## ordered Hf₀.₅Zr₀.₅B₂ (space group P6/mmm, No. 191), (1+1) SL
hybrid DFT (HSE06) results
bulk modulus B: 257 GPa

## Cr₂Co₂SiGe (space group P6̄m2, No. 187), (1+1) SL
PET-OMat-S (machine-learned potential) results
Debye temperature derived from elastic moduli: 453.8 K

## Ca₂Pd₂Al₂SiGe (space group Pm, No. 6), (2+2) SL
DFT (r2SCAN) results
D(E) averaged from about 0.4 eV below to about 0.4 eV above EF: 0.417 states/eV per atom

## CuAu-ordered CuInS₂
PET-MAD-S 1.6 (machine-learned potential) results
elastic constant C44: 33.46 GPa
Poisson's ratio (Voigt–Reuss–Hill average): 0.350
longitudinal sound velocity vl (polycrystalline): 4.644 km/s
aggregate shear-wave velocity VS: 2.230 km/s
Debye temperature derived from elastic moduli: 269.7 K
experiment: CuInS2 (I-42d): Debye temperature 264 K (bulk)

## Co (space group Fm3̄m, No. 225)
LDA (VWN) results
D(E) averaged from about 0.4 eV below to about 0.4 eV above EF: 1.263 states/eV per atom
spin polarization near the Fermi level: -46.94 %
maximum site-projected spin moment: 1.593 μB
experiment: Co (cubic close-packed (fcc), nanocrystalline, Fm-3m): ordered moment 1.8 μB (film, 21.6 nm, for Co, 300 K, SQUID magnetometry)

## Ti₄MnCr (space group Cmmm, No. 65), (1+1) SL
DFT (r2SCAN) results
heat of formation: 0.06 eV atom⁻¹

## WFe₃ (space group Cmcm, No. 63)
DFT (r2SCAN) results
total magnetic moment per atom: 1.51 μB/atom

## CuAgIn₂Te₄ (space group Pm, No. 6), (2+2) SL
DFT-PBEsol results
computed energy band gap: 0.00 eV

## Zr₄In₂AlGa (space group Cmmm, No. 65), (1+1) SL
DFT (r2SCAN) results
mean atomic volume: 20.5 A^3/atom

## CoCuF4 (space group P-421m), 2 + 2 superlattice
v2-sregTM results
remark: doubtful: the run may have ended in a false, metastable or unconverged electronic or spin state
total magnetic moment per atom: 0.55 μB/atom

## ordered Hf₀.₅Ti₀.₅Cl₃ (space group P3̄1m, No. 162)
r²SCAN+D3(BJ) results
remark: doubtful: the k-mesh, or the interpolation on it, may be too coarse
total magnetic moment per atom: 0.07 μB/atom

## U₂CuNiP₄ (space group P4̄m2, No. 115), (1+1) SL
PET-OMat-S (machine-learned potential) results
mean atomic volume: 16.2 A^3/atom

## SnBiTe₃ (space group P2₁/m, No. 11)
rSCAN results
computed energy band gap: 0.00 eV

## Hg₅ZnSeSTe₄ (space group P3m1, No. 156), (1+1) SL
DFT (r2SCAN) results
heat of formation: -0.25 eV atom⁻¹

## Lu₆Al₂CO (space group P4/mmm, No. 123), (2+2) SL
DFT (r2SCAN) results
heat of formation: -1.02 eV atom⁻¹

## BaTiS₃ (space group Pm3̄m, No. 221)
DFT (r2SCAN) results
unit cell dimension a: 4.820 Å
ρ: 4.173 g cm⁻³
mean nearest-neighbour distance: 2.609 Å
avg. distance from Ba to its 12 NNs: 3.408 Å